Computed values

We ran SOGGA on trigonal CuO₂Zn (P3m1) and found that its volume is 11.5 Å³/atom.
We ran rVV10 on monoclinic Cl₆MgZn₂ (C2/m) (-2.25% biaxial strain in the (001) plane) and found that its volume is 21.5 Å³/atom.
When rhombohedral GePb₄Se₃Te₂ (R3̄m) is calculated with GGA-PBEsol, the volume is 28.8 Å³/atom.
When orthorhombic Al₂LaY (Amm2) is calculated with PET-OMat-S (machine-learned potential), the volume is 26.7 Å³/atom.
When cubic BeTe (F4̄3m) is calculated with PET-MAD-S 1.6 (machine-learned potential), the volume is 22.7 Å³/atom.
We ran BEEF-vdW on Heusler Co₂FeSi and found that its volume is 11.2 Å³/atom.
When orthorhombic Lu₂O₅Se (Aem2) is calculated with rVV10, the volume is 14.1 Å³/atom.
We ran PET-MAD-S 1.6 (machine-learned potential) on orthorhombic AuCuS (Cmcm) and found that its volume is 18.6 Å³/atom.
We ran r2SCAN+D3(BJ) on 1T-NbTe₂ (P3̄m1) and found that its volume is 26.8 Å³/atom. Experiment gives NbTe2 (C2/m) a volume of 26.20 Å³/atom (diffraction).
We ran HSE on tetragonal BiNaO₆Ti₂ (P4mm) and found that its volume is 12.9 Å³/atom.
We ran r²SCAN on tetragonal Hf₅Pt₃ (P4/mmm) and found that its volume is 19.0 Å³/atom.
When NbWMoSe6 (Cm) (-1% biaxial strain in the (010) plane) is calculated with r2SCAN+D3(BJ), the volume is 20.5 Å³/atom.
When orthorhombic Au₂S₄SiSr (I222) is calculated with PET-MAD-S 1.6 (machine-learned potential), the volume is 23.7 Å³/atom.
We ran PET-MAD-S 1.6 (machine-learned potential) on trigonal Ag₂RbSe₂Tl (P3̄m1) (P-3m1 order with 62% unlike pairs) and found that its volume is 28.1 Å³/atom.
We ran PET-OMat-S (machine-learned potential) on orthorhombic B₂MoV (Amm2) and found that its volume is 9.7 Å³/atom.
We ran DFT-LDA on hexagonal Ge₂V (P6₂22) and found that its volume is 13.8 Å³/atom.
When trigonal Al₃NiTi (P3m1) is calculated with r²SCAN, the volume is 15.8 Å³/atom.
When cubic F₆NaRuTl (F4̄3m) is calculated with r²SCAN, the volume is 15.6 Å³/atom.
We ran HSE on Co4PtCu (Pmm2) (remark: doubtful) and found that its volume is 12.7 Å³/atom.
We ran GGA-PBEsol on tetragonal CdGa₂ (I4/mmm) and found that its volume is 19.0 Å³/atom.
We ran PET-OMat-S (machine-learned potential) on hexagonal AuCuFe₂O₄ (P6̄m2) (-2.4% biaxial strain in the (0001) plane) and found that its volume is 11.8 Å³/atom.
We ran GGA-PBEsol on orthorhombic Co₂NiPt (Pmma) (at 2 GPa) and found that its volume is 11.6 Å³/atom.
We ran PET-MAD-S 1.6+D3(BJ) (machine-learned potential) on C7H4BrNO (P21) and found that its volume is 11.6 Å³/atom. Measurements on C7H4BrNO (P21) find a volume of 11.71 Å³/atom (100 K, diffraction).
When tetragonal As₄BeMgSi₂ (I4̄) (-1% biaxial strain in the (001) plane) is calculated with GGA-PBEsol, the volume is 20.9 Å³/atom.